At the r2SCAN meta-GGA level, the (11-20) wurtzite CdS surface (space group P63mc) (10.3 Å film) shows an ionization energy of 6.32 eV. When CdS (P63mc) is measured, the ionisation energy is 7.26 eV (photoemission).
According to optB88-vdW, the (010) surface of AlBN2 (space group Cm) (5.3 Å film) has an ionization energy of 5.21 eV.
At the r2SCAN meta-GGA level, an ultrathin sheet of trigonal Ge2S5SbSc (space group P3m1) (1 layer) (remark: doubtful) shows an ionization energy of 6.55 eV.
At the DFT (PBE) level, the (001) monoclinic O8Te3Zn2 surface (space group C2/c) (11.5 Å film) shows an ionization energy of 5.79 eV.
At the DFT (PBE) level, the (100) surface of MgCd4S4Te (space group I-4m2) (6.4 Å film) shows an ionization energy of 5.12 eV.
According to HSE06+D3(BJ), a sheet of 6H-CdI2 (space group P-3m1) (4 layers) has an ionization energy of 6.91 eV.
According to HSE06@PBE, a slab cut parallel to the (0001) plane of O2Si (about 9 Å thick) has an ionization energy of 9.75 eV.
According to r2SCAN meta-GGA, the (010) surface of TaVO5 (space group P21/m) (3.7 Å film) has an ionization energy of 7.18 eV.
According to vdW-DF-C09, an ultrathin sheet of ordered In0.5Ga0.5Se0.5Te0.5 (remark: doubtful) has an ionization energy of 4.89 eV.
According to DFT-LDA, a sheet of Sn4TeSSe2 has an ionization energy of 4.13 eV.
At the WC level, the (10-10) rhombohedral ordered Na0.75Li0.25I surface (space group R-3m) (6.5 Å film) shows an ionization energy of 4.22 eV.
According to HSE06 hybrid DFT, a sheet of MoSTe (remark: doubtful) has an ionization energy of 4.76 eV.
According to PBE+D3(BJ), the (100) surface of LaLuO3 (space group Pnma) (9.0 Å film) has an ionization energy of 5.22 eV.
At the DFT (PBEsol) level, the (010) orthorhombic Cl2Sr surface (space group Pnnm) (13.3 Å film) shows an ionization energy of 7.53 eV.
According to HSEsol, an ultrathin sheet of monoclinic CdCl4Ni (space group C2/m) (1 layer) has an ionization energy of 8.62 eV.
According to DFT (PBEsol), the (11-20) surface of CuPt-ordered In2AsSb (space group R3m) (8.9 Å film) has an ionization energy of 4.74 eV.